Computed values

- BaCaPb in Pnma: r²SCAN calculated band-gap energy 0.52 eV
- Ni₃Cu₁₃ in Amm2: r²SCAN calculated band-gap energy 0.00 eV
- Te₂O₅ in P2₁: DD-r2SCANH with spin-orbit coupling calculated band-gap energy 4.45 eV
- CuCd₂GaTe₄ in I4̄2m: HSE06 calculated band-gap energy 1.29 eV
- Sc₂OS₂ in C2/m: HSE06 calculated band-gap energy 2.50 eV
- LiCaI₃ in P2₁/m: r2SCAN+rVV10 calculated band-gap energy 4.10 eV
- Y₃VO₆ in R3̄: r²SCAN calculated band-gap energy 0.87 eV
- tetragonal ZrOS in P4/nmm: GW (G₀W₀@r2SCAN) calculated band-gap energy 1.85 eV
- sulvanite Cu₃NbS₄: HSE06 calculated band-gap energy 2.61 eV
- NaDy₃S₄ in Pm3̄m: r²SCAN (remark: 4f levels left out) calculated band-gap energy 0.00 eV
- In3AlP4 in P-43m: HSE06 calculated band-gap energy 2.02 eV; vs experimental value: In3AlP4 (alloy, P63mc): band gap = 2.05 eV (nanostructure, 300 K, cathodoluminescence)
- Ag₂SnF₇ in C2/c: HSE06 calculated band-gap energy 0.76 eV
- La₃SnS₆ in Cmc2₁: HSE06 calculated band-gap energy 0.00 eV
- NiTeO₃ in Pnma: r2SCAN+U+rVV10 calculated band-gap energy 2.89 eV
- PbCu2TeS2 in Cmc21: PBEsol calculated band-gap energy 0.00 eV
- Cr₅Si in Cmmm: r²SCAN calculated band-gap energy 0.00 eV
- CoScTe in F4̄3m: HSE06 calculated band-gap energy 1.29 eV
- Y₂Se₃ in Fddd: HSE06 calculated band-gap energy 2.07 eV
- cubic Li₃Bi: HSEsol calculated band-gap energy 0.83 eV; vs experimental value: band gap = 0.7 eV (thermal gap)
- MgAl2Te4 in I-4: HSE06 calculated band-gap energy 3.00 eV
- In₂SnO₅ in Pnnm: HSE06 calculated band-gap energy 2.62 eV
- Sb₄SiSe₈ in F4̄3m: HSE06 calculated band-gap energy 1.04 eV
- In₅As₃S₃ in Pmm2: HSE06 calculated band-gap energy 1.00 eV
- ZnNi₄O₈ in R3̄m: r2SCAN+U calculated band-gap energy 0.29 eV
- Ba₃Ca₂Si₂N₆ in C2/c: HSE06 calculated band-gap energy 2.67 eV
- P₂Cl₄ in P1̄: evGW0 calculated band-gap energy 4.98 eV
- Cd₂ZnSe₃ in Imm2: r²SCAN calculated band-gap energy 1.19 eV; vs experimental value: Cd2ZnSe3 (alloy, P63mc): band gap = 1.99 eV (295 K, photoluminescence)
- SiH in P3̄m1: HSE06 calculated band-gap energy 2.74 eV
- Ta₂O₅ in Pnma, start: HSE06: GW (G₀W₀@HSE06) calculated band-gap energy 5.59 eV; vs experimental value: Ta2O5 (phase not stated): band gap = 3.9 eV
- ordered CdSe₀.₈S₀.₂ in P3m1: DD-r2SCANH with spin-orbit coupling calculated band-gap energy 1.85 eV
- fergusonite YNbO₄: HSE06 calculated band-gap energy 5.24 eV; vs experimental value: optical gap = 4.4 eV (luminescence excitation spectrum)
- Rb₂PbS₂ in P2₁/c: DD-r2SCANH with spin-orbit coupling calculated band-gap energy 3.00 eV